{"formula": "Ni4AuIn", "sg": "C2/m", "xc": "CHGNet 0.3.0 (machine-learned potential)", "volume [Å³/atom]": 13.6}
{"formula": "BaCa3Rh6Cu2", "sg": "R3m", "case": "-3.6% uniaxial strain along [0001]", "xc": "MACE-MPA-0 (machine-learned potential)", "volume [Å³/atom]": 18.3}
{"formula": "ReFeAl", "sg": "I4mm", "xc": "r2SCAN-L", "remark": "doubtful: it includes the strain energy of another functional's geometry", "formation energy [eV/atom]": -0.18}
{"formula": "full-Heusler Co2FeSi", "case": "+5.4% shear strain between [001] and [110]", "xc": "PBEsol+SOC", "largest spin moment on one atom [μB]": 2.665, "largest orbital moment on one atom, in size [μB]": 0.066, "experiment": "unstrained Co2FeSi (L2_1 full Heusler, Fm-3m): ordered moment = 2.6 μB (for Fe, 300 K, XMCD at L2)"}
{"formula": "TlAuCdS2", "sg": "P2/c", "case": "on the lattice of TlAgCdS2", "xc": "GW (G₀W₀@r2SCAN)", "calculated band gap [eV]": 1.58}
{"formula": "CsInTlBi", "sg": "R3m", "xc": "r2SCAN", "volume [Å³/atom]": 41.8}
{"formula": "IrSeF", "sg": "P3m1", "case": "on the lattice of IrSF", "xc": "PET-MAD-S 1.6+D3(BJ) (machine-learned potential)", "bulk modulus [GPa]": 94}
{"formula": "Sr4PbS5", "sg": "I4/mmm", "xc": "SevenNet-l3i5 (machine-learned potential)", "bulk modulus [GPa]": 49}
{"formula": "SbSO", "sg": "I4/mmm", "case": "at 6 GPa", "xc": "HSE06", "density of states within about 0.2 eV of the Fermi level [states/eV per atom]": 0.034}
{"formula": "ZrTaNbWS8", "sg": "Cm", "xc": "MS0", "density of states within about 0.4 eV of the Fermi level [states/eV per atom]": 0.478}
{"formula": "Mg2IrZnO6", "sg": "R3", "case": "+1.5% shear strain between [11-20] and [0001]", "xc": "r2SCAN", "density of states within about 0.2 eV of the Fermi level [states/eV per atom]": 0.716, "energy relative to the unstrained cell [meV/atom]": 0.382, "shear stress [GPa]": 0.768}
{"formula": "Fe3Co4Si2", "sg": "P-3m1", "xc": "PBEsol", "density of states within about 0.2 eV of the Fermi level [states/eV per atom]": 0.619, "spin polarisation near the Fermi level [%]": -28.12, "largest spin moment on one atom [μB]": 2.727}
{"formula": "ZrRuSi", "sg": "P-62m", "xc": "r2SCAN", "volume [Å³/atom]": 15.9, "experiment": "volume = 15.78 Å³/atom (diffraction)"}
{"formula": "Ba2Ir2Al7Sn", "sg": "P2/m", "xc": "r2SCAN", "density of states within about 0.4 eV of the Fermi level [states/eV per atom]": 0.250}
{"formula": "Sr2GaP2O8F2", "sg": "P21/c", "xc": "r2SCAN", "shortest distance from Ga to its first shell of neighbours [Å]": 1.875, "longest distance from Ga to its first shell of neighbours [Å]": 1.968}
{"formula": "MnN2Se2", "sg": "P-3m1", "case": "-1.5% biaxial strain in the (0001) plane", "xc": "PBEsol", "density of states within about 0.2 eV of the Fermi level [states/eV per atom]": 0.252, "spin polarisation near the Fermi level [%]": -46.66, "largest spin moment on one atom [μB]": 2.888}